Compound; Symmetry; Case; Theory; Remark; Result; experiment
Mn3O4; Cmmm; -; r²SCAN+U; -; total magnetic moment per atom 0.00 μB/atom; Mn3O4 (body-centred tetragonal, I41/amd): saturation moment per atom 0.264 μB (0 K)
Ta₄Be₂C₃N₃; R3̄m, rhombohedral; -; DFT (r2SCAN); -; "calculated density 11.08 g/cm³; formation energy ΔEcp relative to the most competing phases 135 meV/atom; cohesive energy 7.23 eV atom⁻¹; Fermi-level density of states 0.22 per eV per atom"; -
Ba₃Zr₂S₇; Cmcm, orthorhombic; start: r²SCAN; G0W0@r²SCAN; -; "minimum direct band gap Eg (G0W0 on r2SCAN) 2.02 eV; direct QP gap minus fundamental QP gap (G_0W_0 from r2SCAN) 0.08 eV"; Ba3Zr2S7 (P42/mnm): band gap 1.28 eV (single crystal, 295 K, photoluminescence peak)
Li₂ClF; R3̄m, rhombohedral; -; hybrid DFT (HSE06); -; theoretical band gap 6.31 eV; -
Li4CrBr6F; F-43m; -; r²SCAN+U; -; formation enthalpy -1.67 eV atom⁻¹; -
LiMn₂GaO₆; R3, rhombohedral; -; r²SCAN+U; -; total magnetic moment per atom 0.60 μB/atom; -
RaV2F6; P63/mmc; transition: Néel; r²SCAN linear response, mean field; -; mean-field T_N from linear-response exchange constants 785 K; -
KSiBO₄; C2, monoclinic; -; DD-r²SCANH; -; energy by which the lowest direct gap exceeds the band gap with the DD-r2SCANH functional 0.32 eV; -
KNaSeF6; P312; -; hybrid DFT (HSE06); -; theoretical minimum direct band gap 5.83 eV; -
Cs3NiO2(O2)2; P1; -; r²SCAN+U; -; atomic volume 23.1 Å³ per atom; -
LiSrLaF₆; P3, trigonal; -; r²SCAN+rVV10; -; bulk modulus B0 65 GPa; -
LiInSn₅; I4̄m2, tetragonal; -; DFT (r2SCAN); -; atomic volume 31.2 Å³ per atom; -
Te8Se; C2; -; hybrid DFT (HSE06); -; theoretical minimum direct band gap 0.73 eV; -
GdRu4Sn4Sb2; I-42m; -; DFT (r2SCAN); -; "rigidity modulus 65 GPa; Young modulus 167 GPa"; -
Ni₄MnO₈; C2/m, monoclinic; -; DFT (r2SCAN); -; total magnetic moment per atom 0.54 μB/atom; -
AuAlO₃; C2/m, monoclinic; -; hybrid DFT (HSE06); -; theoretical minimum direct band gap 2.98 eV; -
BaPbF₄; P4/mmm, tetragonal; -; r²SCAN+rVV10; -; theoretical band gap 4.30 eV; -
KTaF₆ (potassium hexafluorotantalate(V)); Fm3̄m, cubic; -; hybrid DFT (HSE06); -; theoretical band gap 8.79 eV; -
FeZrF₆; C2/m, monoclinic; -; DFT (r2SCAN); -; formation enthalpy -3.39 eV atom⁻¹; -
B2 CoGa; -; -; DFT (r2SCAN); -; "calculated density 9.17 g/cm³; formation energy ΔEcp relative to the most competing phases -23 meV/atom; cohesive energy 3.97 eV atom⁻¹; Fermi-level density of states 0.31 per eV per atom"; -
Tl₂AgGaF₆; R3̄, rhombohedral; gap: HSE06, wavelength: 589, thickness: 500; r²SCAN+rVV10; -; theoretical Kane energy at the minimum direct band gap 0.00 eV; -
NaTl₂Cl₃; I4/mmm, tetragonal; -; DFT (r2SCAN); -; r2SCAN electronic dielectric constant 3.77; -
Hg₄FeSe₅; Imm2, orthorhombic; -; DFT (r2SCAN); -; formation enthalpy -0.25 eV atom⁻¹; -
Mn₂VO₅; Cc, monoclinic; -; r²SCAN+U; -; total magnetic moment per atom 1.12 μB/atom; -
Zr₅Pt₃Sn; P6₃/mcm, hexagonal; -; DFT-PBE; -; formation enthalpy -0.72 eV atom⁻¹; -
CsFeS2; Immm; -; DFT (r2SCAN); -; "transport spin polarization for the optimal current direction 0.0 %; largest altermagnetic band splitting 0.00 eV; average altermagnetic spin splitting 0.000 eV"; -
Ba₂HgTl₃; P3m1, trigonal; -; DFT (r2SCAN); -; atomic volume 34.4 Å³ per atom; -
TaRe₂; P6₃/mmc, hexagonal; -; DFT (r2SCAN); -; total magnetic moment per atom 0.00 μB/atom; -
Ba₄MnCrO₄(CO₃)₂; C2, monoclinic; -; r²SCAN+U+rVV10; the magnetic order is undecided; total magnetic moment per atom 0.06 μB/atom; -
SmBiO; P4/nmm, tetragonal; -; DFT-PBEsol; -; Hubbard-I f-to-conduction-band excitation energy 6.7 eV; -
Th₃P₄ (trithorium tetraphosphide); I4̄3d, cubic; -; hybrid DFT (HSE06); -; theoretical minimum direct band gap 0.79 eV; band gap 0.44 eV (experimental value quoted from Schoenes et al.)
PdTcCl₆; P1̄, triclinic; -; r²SCAN+rVV10; -; theoretical band gap 0.64 eV; -